First-principles data

[PW91] beta-Nb3Br8 (remark: doubtful: the gap is so narrow that the bands may be crossed or inverted): calculated minimum vertical band gap = 0.063 eV; vs measured: optical gap = 0.37 eV (layer-dimerized low-temperature phase, single crystal, FTIR transmission spectroscopy)
[WC] (001)-oriented β-BeO surface, 8.1 Å slab: calculated minimum vertical band gap = 5.996 eV; vs measured: bulk BeO (P63mc): band gap = 10.6 eV